Computed values

compound	space group	experiment	theory	result
CsK2	P63/mmc	volume = 87.50 Å³/atom (diffraction)	r2SCAN meta-GGA	atomic volume 92.6 Å³/atom
tetragonal V<sub>2</sub>IrB<sub>2</sub>	P4/mbm, No. 127	-	r2SCAN meta-GGA	net magnetization 0.13 μ_B/atom
orthorhombic Rb<sub>2</sub>FeTiO<sub>4</sub>	Cmc2<sub>1</sub>, No. 36	-	r2SCAN+U	calculated direct band gap 2.47 eV
rhombohedral Li<sub>2</sub>GeCl<sub>6</sub>	R-3, No. 148	-	r2SCAN meta-GGA	E<sub>form</sub> -1.45 eV/atom
4H-PbI<sub>2</sub>	-	volume = 41.84 Å³/atom (diffraction)	r2SCAN+rVV10	atomic volume 42.4 Å³/atom
tetragonal ordered Sr<sub>0.5</sub>Ca<sub>0.5</sub>O	I4<sub>1</sub>/amd, No. 141	-	HSE06 hybrid DFT	calculated bandgap 5.01 eV
monoclinic Li<sub>2</sub>ScInBr<sub>6</sub>	P2<sub>1</sub>, No. 4	-	r2SCAN+rVV10	net magnetization 0.00 μ_B/atom
tetragonal NiHfN	P4/nmm, No. 129	-	GGA-PBE	volumetric mass density 11.79 g/cm3; E<sub>hull</sub> (compound itself excluded from the hull) 11 meV per atom; cohesive energy E<sub>c</sub> 6.58 eV/atom; DOS at E<sub>F</sub> 0.59 per eV per atom